DFT results

Within PBE, Hg2ZnTe3 (C2) (+1% uniaxial strain along [100], other dimensions held) (remark: doubtful) is found to have a mean electronic relative permittivity of 12.96 and a long-wavelength refractive index (mean over directions) of 3.601. Within PBE, TaNbP2 (Imm2) (+1% biaxial strain in the (100) plane) is found to have a volume of 16.2 Å³ per atom. Within PET-OMat-S (machine-learned potential), HfSiC2 (R3m) is found to have a volume of 13.3 Å³ per atom. Within PBEsol, TiW$_{2}$N$_{3}$ (I4/mmm) is found to have a density of states within about 0.2 eV of the Fermi level of 0.501 states/eV per atom. Co$_{3}$Cu$_{3}$Sb$_{2}$ (P4mm) was studied in PET-OMat-S (machine-learned potential) (remark: without LO-TO splitting), where its highest zone-center phonon equals 239 cm⁻¹. Within Stillinger-Weber (force field), CdZnSe$_{2}$ (R3m) (+4.5% biaxial strain in the (0001) plane) (remark: without LO-TO splitting) is found to have a highest zone-center phonon of 298 cm⁻¹. Within r2SCAN, LiHgVF$_{6}$ (P$\bar{3}$1c) is found to have a largest spin moment on one atom of 1.830 μB. Zn$_{3}$Ge$_{3}$As$_{4}$F$_{4}$ (Imm2) was studied in PBE, where its formation energy equals -0.71 eV per atom. Within PBEsol, Ti$_{2}$IrPtSi$_{4}$ (Pm) is found to have a density of 8.713 g/cm³, a mean distance to the nearest neighbour of 2.393 Å, a lattice constant a of 4.646 Å, a lattice constant b of 3.810 Å, a lattice constant c of 6.410 Å and a β of the conventional cell of 91.02 °. Mo2S3Te (Ima2) was studied in PBE, where its density of states within about 0.4 eV of the Fermi level equals 0.459 states/eV per atom. Within r²SCAN+D4, MgZnO$_{2}$ (Cm) is found to have a computed smallest direct gap of 2.281 eV. Measurements on MgZnO2 (alloy, P63mc) find a band gap of 4.5 eV (film). CuInCl$_{4}$ (C2/m) was studied in LDA, where its formation energy equals -1.10 eV per atom. Within LDA, NbTa$_{2}$MoC$_{4}$ (Cmm2) is found to have a volume of 10.9 Å³ per atom. Within HSE06, Sn$_{2}$SSe (Pmn2$_{1}$) (+1% uniaxial strain along [001], other dimensions held) is found to have a computed band gap of 1.07 eV. cobaltous chloride (P$\bar{3}$m1) was studied in rev-vdW-DF2, where its density equals 3.619 g/cm³, its mean distance to the nearest neighbour equals 2.414 Å, its lattice constant a equals 3.477 Å, its lattice constant c equals 5.690 Å and its mean distance from the Cl site to its 3 nearest neighbours equals 2.414 Å. In the lab, CoCl2 (hexagonal, R-3m) shows a density of 3.36 g/cm³ (298 K). WSSe (P$\bar{3}$m1) was studied in PBE+D3(BJ), where its lowest optical phonon at the zone centre (negative if imaginary) equals 27.90 cm⁻¹, its mean electronic relative permittivity equals 12.39 and its long-wavelength refractive index (mean over directions) equals 3.519. Within rev-vdW-DF2, VSn2S6 (P-3m1) (at 3 GPa) is found to have a density of states within about 0.2 eV of the Fermi level of 0.300 states/eV per atom, a spin polarisation near the Fermi level of 78.19 % and a largest spin moment on one atom of 1.158 μB. Within r²SCAN+rVV10, PbSn$_{3}$O$_{8}$ (Cmmm) is found to have a lowest optical phonon at the zone centre (negative if imaginary) of 92.21 cm⁻¹. OsAgS$_{3}$ (R3c) (-1% biaxial strain in the (0001) plane) was studied in PBE, where its volume equals 18.1 Å³ per atom. Within WC, Pt$_{2}$PdNiGe$_{4}$ (Pm) (at 3 GPa) is found to have a density of states within about 0.2 eV of the Fermi level of 0.293 states/eV per atom. Within PBEsol, lithium nitride hydride (I4$_{1}$/a) (-2% biaxial strain in the (100) plane) is found to have a static dielectric constant of 11.0. Within LDA, ZrTi$_{2}$N$_{3}$ (I4/mmm) is found to have a computed band gap of 0.00 eV. Within PBE0@PBE, arsenic(V) fluoride (I4/m) (+0.8% biaxial strain in the (001) plane) is found to have a computed band gap of 6.87 eV. LiCaAgAl (F$\bar{4}$3m) (at 7.5 GPa) was studied in PBEsol, where its lattice constant a equals 6.487 Å, its density equals 4.426 g/cm³, its mean distance to the nearest neighbour equals 2.809 Å, its shortest distance from Li to its first shell of neighbours equals 2.809 Å, its longest distance from Li to its first shell of neighbours equals 2.809 Å and its change in volume equals -11.53 %.